{"compound": "Ba2In2O5", "space_group": "Ima2", "system": "Cd substituting for In (6-fold site), 1 in 8", "method": "r2SCAN", "energy of substitution [eV]": 2.68}
{"compound": "Ga7InS3Se5", "space_group": "P3m1", "system": "neutral Ga self-interstitial (Ga_i), 48-atom supercell, referenced to the pure elements", "method": "PBEsol+D3(BJ)", "remark": "doubtful: it includes the strain energy of another functional's geometry", "formation energy [eV]": 1.34}
{"compound": "LaTe3Zr(100)", "space_group": "C2/m", "system": "12.6 Å thick", "method": "HSE12s", "electronic density of states near the Fermi level (within about 0.2 eV) [states/eV per atom]": 0.569}
{"compound": "Ta2SnO6", "space_group": "C2/c", "method": "GW (G0W0 from r2SCAN)", "theoretical largest eigenvalue gap in the neighborhood of the Fermi level [eV]": 3.774, "theoretical gap between the highest occupied and lowest unoccupied levels [eV]": 3.774}
{"compound": "MgZrCo", "space_group": "Cmcm", "system": "neutral Mg-on-Co antisite, 36-atom cell, from the pure elements", "method": "MACE-MPA-0 (machine-learned potential)", "formation energy [eV]": 1.30}
{"compound": "Mg2Cd2Se3Te", "space_group": "R3m", "system": "(11-20) surface, 8.7 Å film", "method": "PBEsol", "E_vac − E_CBM [eV]": 3.94}
{"compound": "BrNaO2", "space_group": "P21/c", "system": "neutral O self-interstitial (O_i), 32-atom supercell, referenced to the pure elements", "method": "PBEsol", "formation energy [eV]": -0.35}
{"compound": "Al2Cu4Sr3(110)", "space_group": "C2/m", "system": "16.0 Å thick", "method": "SG4", "work function φ [eV]": 2.78}
{"compound": "Co4Ni", "space_group": "Immm", "system": "(001) surface, 18.3 Å film", "method": "r2SCAN", "magnetic moment [μB/atom]": 1.59}
{"compound": "CrMn2Ni", "space_group": "P4/mmm", "system": "(110) surface, 4.1 Å film", "method": "optB88-vdW", "remark": "doubtful: it includes the strain energy of another functional's geometry", "surface energy [J m⁻²]": 2.37}
{"compound": "cesium ozonide (CsO3)", "space_group": "P21/c", "system": "(010) surface plane, 9.0 Å thick", "method": "r2SCAN", "remark": "doubtful: the cell's symmetry or starting geometry may have kept it from a lower structure", "work function φ [eV]": 4.01}
{"compound": "Pb2CdSSe2", "space_group": "Imm2", "method": "OFR2", "theoretical energy band gap [eV]": 0.51}
{"compound": "ZrNbNiSi2", "space_group": "C2/m", "system": "(001) surface, 8.2 Å film", "method": "r2SCAN-L", "electronic density of states near the Fermi level (within about 0.2 eV) [states/eV per atom]": 0.524}
{"compound": "Au3La3Mg2Sn(010)", "space_group": "Amm2", "system": "19.6 Å thick", "method": "vdW-DF-cx", "theoretical energy band gap [eV]": 0.00}
{"compound": "Sc2MnNiO6", "space_group": "P21/c", "method": "HSE06", "remark": "not the ground state", "a [Å]": 4.988, "b-axis length [Å]": 5.323, "c [Å]": 8.842, "density ρ [g/cm^3]": 5.080, "mean nearest-neighbor separation [Å]": 1.932, "conventional unit-cell parameter β [deg]": 123.5, "experiment": "a = 4.999 Å (295 K, synchrotron powder XRD, on the paper's own axes)"}
{"compound": "Cd2S7Zn5", "space_group": "R3m", "system": "P at the S position (P_S) (site 5 of 7), 1 of 21 replaced", "method": "HSE06", "theoretical largest eigenvalue gap in the neighborhood of the Fermi level [eV]": 2.377, "theoretical gap between the highest occupied and lowest unoccupied levels [eV]": 0.000}
{"compound": "N4Nb3Zr(11-20)", "space_group": "P-6m2", "system": "7.5 Å thick", "method": "PBEsol", "electronic density of states near the Fermi level (within about 0.2 eV) [states/eV per atom]": 0.677}
{"compound": "YSi3", "space_group": "I4/mmm", "system": "In substituting for Si (site 2 of 2), 1 in 24", "method": "r2SCAN", "electronic density of states near the Fermi level (within about 0.4 eV) [states/eV per atom]": 0.341}
{"compound": "Ca2CuPt3", "space_group": "R-3m", "system": "Co at the Cu position (Co_Cu), 1 of 4 replaced", "method": "r2SCAN", "a [Å]": 5.481, "c [Å]": 12.46, "doped-site bond distance d_avg, averaged over the 6 nearest neighbours [Å]": 2.594, "relative change in mean atomic volume [%]": -0.017}
{"compound": "Ir2MnV", "space_group": "P4/mmm", "system": "Ru at the Ir position (Ru_Ir), 1 of 16 replaced", "method": "PBEsol", "remark": "doubtful", "energy of substitution [eV]": 0.69}
{"compound": "LaAu2Ge2", "space_group": "I4/mmm", "system": "Ag substituting for Au, 1 in 10", "method": "r2SCAN", "electronic density of states near the Fermi level (within about 0.4 eV) [states/eV per atom]": 0.274}
{"compound": "SrSc2O4", "space_group": "Cmcm", "method": "r2SCAN", "average volume per atom [Å^3/atom]": 12.7}
{"compound": "Ca2LiS6Y3", "space_group": "C2/m", "method": "PET-OMat-S (machine-learned potential)", "formation enthalpy [eV atom⁻¹]": -2.02}
{"compound": "In7As2Sb5", "space_group": "C2/m", "method": "r2SCAN+SOC", "electronic density of states near the Fermi level (within about 0.4 eV) [states/eV per atom]": 0.489}